Q: What does PBEsol give for InCu4Au [F-43m, #216]?
A: The density of states within about 0.4 eV of the Fermi energy is 0.340 states/eV per atom.

Q: What does r2SCAN+SOC give for LaRuIrAs2 [I-4m2]?
A: The volume per atom is 19.5 Å3/atom.

Task: estimate the HSE06 result for a N dopant on an O site (site 2 of 3) in RbSO2H [C2/m, #12] (1 in 16).
Answer: calculated HOMO-LUMO gap 2.181 eV, total spin moment per cell 1 μ_B and highest spin magnetic moment among all atomic sites 0.473 μ_B

Q: What does HISS give for Pt3TaSe8 [P-3m1, #164]?
A: The density of states within about 0.4 eV of the Fermi energy is 0.143 states/eV per atom.

Q: What does r2SCAN give for a Cu dopant on a Co site in CoCrV2 [P4/mmm, #123] (1 in 8) (remark: doubtful)?
A: The substitution energy E_sub is 0.97 eV.

Task: estimate the optPBE-vdW result for PdTiGe [P-6m2, #187].
Answer: density of states within about 0.4 eV of the Fermi energy 0.646 states/eV per atom

Task: estimate the r2SCAN+SOC result for a Cd dopant on an Au site (site 1 of 3) in AlAu3Y4 [Pmm2, #25] (1 in 12).
Answer: density of states within about 0.4 eV of the Fermi energy 0.747 states/eV per atom

Task: estimate the r2SCAN result for a Te dopant on an I site in RbGeBr2I [P21/m, #11] (1 in 6) (remark: doubtful: it includes the strain energy of another functional's geometry).
Answer: substitution energy E_sub 1.93 eV

Q: What does TASK give for a Mg dopant on a Pt site in PtTe [R-3m, #166] (3.85% Mg) (remark: doubtful: the k-mesh, or the interpolation on it, may be too coarse)?
A: The density of states within about 0.4 eV of the Fermi energy is 0.416 states/eV per atom.

Task: estimate the HSE06 result for a neutral Ti-on-W antisite (next to 8 W) in TiW3 [Fm-3m] (32-atom cell, W-rich) (remark: doubtful: it includes the strain energy of another functional's geometry).
Answer: defect formation energy 0.88 eV

Task: estimate the PBEsol result for W3Ta2 [P4/mmm, #123].
Answer: density of states within about 0.2 eV of the Fermi energy 0.570 states/eV per atom, polycrystalline shear modulus in the Voigt-Reuss-Hill approximation 107.1 GPa, VRH-averaged elastic modulus E 284.5 GPa, elastic tensor component C11 439.5 GPa, elastic tensor component C12 201.2 GPa and elastic tensor component C13 188.7 GPa
In the lab, Ta0.4W0.6 (alloy, Im-3m) shows a Young's modulus of 290 GPa (polycrystal, powder metallurgy, read from smoothed curve).

Task: estimate the LAK result for a neutral Mo vacancy in MoW3NbC5 [P3m1, #156] (40-atom cell, from the pure elements) (remark: doubtful: it includes the strain energy of another functional's geometry).
Answer: defect formation energy 5.55 eV

Q: What does SOGGA give for a Pb dopant on a Sn site in SnSrO3 [Cmcm, #63] (1 in 6) (remark: doubtful: it includes the strain energy of another functional's geometry)?
A: The substitution energy E_sub is 2.54 eV.

Q: What does MS-B86bl give for a neutral Au-on-Y antisite in Ca2YAu3 [Cmmm] (24-atom cell, from the pure elements) (remark: doubtful: it includes the strain energy of another functional's geometry)?
A: The defect formation energy is 0.79 eV.

Q: What does r2SCAN+rVV10 give for Ge8S3Se3Te2 [Cm, #8]?
A: The calculated band gap is 1.00 eV.

Task: estimate the TASK result for a P dopant on a S site in TiAg2MgS4 [I-4, #82] (1 in 16).
Answer: total spin moment per cell 1 μ_B and highest spin magnetic moment among all atomic sites 0.253 μ_B

Q: What does HSE06 give for a neutral Zn vacancy (11-fold site) in Zn6Cu5 [Immm, #71] (33-atom cell)?
A: The density of states within about 0.4 eV of the Fermi energy is 0.216 states/eV per atom.

Q: What does r2SCAN+rVV10 give for a PdNb(110) slab [P4/mmm, #123] (7.9 Å film)?
A: The work function φ is 4.34 eV.

Q: What does r2SCAN give for InAgSe2 [P3m1, #156]?
A: The volume per atom is 28.4 Å3/atom.
In experiments on InAgSe2 (I-42d), the volume is 27.27 Å³/atom (diffraction).

Task: estimate the PET-MAD-S 1.6 (machine-learned potential) result for a neutral Ga vacancy (next to 6 Ga, 1 In and 3 Zn) in Ga8InZn6 [R-3, #148] (30-atom cell, from the pure elements).
Answer: defect formation energy -0.01 eV

Q: What does PBEsol+SOC give for InFe7C2 [Fm-3m, #225]?
A: The calculated band gap is 0.00 eV.

Task: estimate the HISS result for a Pt5Ge2(001) slab [C2/c, #15] (11.1 Å film) (remark: doubtful: it includes the strain energy of another functional's geometry).
Answer: surface energy 1.73 J m-2

Q: What does r2SCAN give for a neutral Zr-on-Ge antisite defect (site 1 of 3) in Ni6ZrGe6 [P-31m, #162] (39-atom cell, from the pure elements)?
A: The defect formation energy is 0.92 eV.

Task: estimate the HSE12s result for a Ni5PdFe6(010) slab [Cmmm, #65] (15.9 Å film).
Answer: work function φ 4.20 eV